First-principles data

When orthorhombic LuY₂BeB₅ (Amm2, #38) is calculated with r²SCAN, the volume per atom is 12.5 Å³/atom.

We ran r2SCAN+rVV10 on Ga2SnGeO2(BO3)2 (P21/m) and found that its volume per atom is 11.7 Å³/atom.

We ran r²SCAN on tetragonal palladium dioxide (PdO₂) (P4₂/mnm, #136) and found that its volume per atom is 10.7 Å³/atom.

When monoclinic Cd₂CSe₂Br₄ (P2/m, #10) is calculated with r2SCAN+rVV10, the volume per atom is 29.9 Å³/atom.

When monoclinic Li₂Mo₃Ir₁₅ (C2/m, #12) is calculated with r²SCAN, the volume per atom is 14.1 Å³/atom.

When monoclinic Li₂LaGeN₂ (P2₁/m, #11) is calculated with r2SCAN+rVV10, the volume per atom is 14.4 Å³/atom.

When BaAl2Si2O8 (C2/c) is calculated with HSE, the volume per atom is 14.3 Å³/atom. Experimentally, BaAl2Si2O8 (P21/c) has a volume of 14.35 Å³/atom (diffraction).

When cubic NaIrPbH₆ (F4̄3m, #216) is calculated with r²SCAN, the volume per atom is 11.4 Å³/atom.

We ran GGA-PBEsol on orthorhombic Zr₃CTe (Cmcm, #63) and found that its volume per atom is 18.3 Å³/atom.

When tetragonal calcium thioaluminate (CaAl₂S₄) (I4̄, #82) is calculated with r²SCAN, the volume per atom is 23.2 Å³/atom.

We ran r2SCAN+rVV10 on Be(OH)F (R3) and found that its volume per atom is 9.4 Å³/atom.

We ran r²SCAN on monoclinic SrGa₂AsH₂ (Cm, #8) and found that its volume per atom is 18.9 Å³/atom.

When tetragonal sodium thioantimonate (P4̄2₁c, #114) is calculated with r²SCAN, the volume per atom is 23.3 Å³/atom. Experimentally, it has a volume of 23.39 Å³/atom (diffraction).

We ran r²SCAN on orthorhombic strontium orthogermanate (Sr₂GeO₄) (Fddd, #70) and found that its volume per atom is 16.0 Å³/atom.

When rhombohedral Li₃B₂ (R3̄m, #166) is calculated with r2SCAN+rVV10, the volume per atom is 13.3 Å³/atom.

When rhombohedral Li₂YBiS₄ (R3̄m, #166) is calculated with GGA-PBE, the volume per atom is 21.1 Å³/atom.

When rhombohedral ScTi₄C₂N₃ (R3̄m, #166) is calculated with r²SCAN, the volume per atom is 10.1 Å³/atom.

When tetragonal strontium magnesium molybdate (Sr₂MgMoO₆) (I4/m, #87) is calculated with HSE, the volume per atom is 12.2 Å³/atom. In experiments on Sr2MgMoO6 (P-1), the volume is 12.29 Å³/atom (diffraction).

When monoclinic BeSnF₄ (P2₁, #4) is calculated with r²SCAN, the volume per atom is 14.4 Å³/atom.

When orthorhombic Rb₂GeO₃ (Cmc2₁, #36) is calculated with r²SCAN, the volume per atom is 20.1 Å³/atom. Experiment gives Rb2GeO3 (P21/c) a volume of 19.72 Å³/atom (diffraction).

When rhombohedral Sr₂Mg₁₄Cd₃ (R3̄m, #166) is calculated with r²SCAN, the volume per atom is 24.7 Å³/atom.

When tetragonal LiGa₂Al₂ (I4/mmm, #139) is calculated with GGA-PBEsol, the volume per atom is 18.4 Å³/atom.

We ran r2SCAN+rVV10 on cubic Pb₂PoSe (Fd3̄m, #227) and found that its volume per atom is 32.4 Å³/atom.

When triclinic POBr₉ (P1̄, #2) is calculated with r2SCAN+D4, the volume per atom is 32.6 Å³/atom.

We ran rev-vdW-DF2 on trigonal arsenic(III) telluride (As₂Te₃) (P3̄m1, #164) and found that its volume per atom is 28.8 Å³/atom. In experiments on As2Te3 (C2/m), the volume is 28.45 Å³/atom (diffraction).

We ran r²SCAN on tetragonal Li₉Y (P4/nmm, #129) and found that its volume per atom is 22.3 Å³/atom.

When Lu3SnC (Pm-3m) is calculated with r²SCAN, the volume per atom is 21.1 Å³/atom.

When cubic lithium tetrafluoroberyllate (Li₂BeF₄) (Fd3̄m, #227) is calculated with r2SCAN+rVV10, the volume per atom is 8.1 Å³/atom. In the lab, Li2BeF4 (R-3) shows a volume of 10.82 Å³/atom (diffraction).

We ran GGA-PBEsol on Ba4PtHg3 (Im-3m) and found that its volume per atom is 31.8 Å³/atom.

When orthorhombic LuSCl (Pbcn, #60) is calculated with r2SCAN+D4, the volume per atom is 29.6 Å³/atom.

When tetragonal CsScPb (P4/nmm, #129) is calculated with r²SCAN, the volume per atom is 40.3 Å³/atom.

We ran r²SCAN on tetragonal YbRhIn₅ (P4/mmm, #123) and found that its volume per atom is 22.7 Å³/atom. In the lab, it shows a volume of 22.45 Å³/atom (diffraction).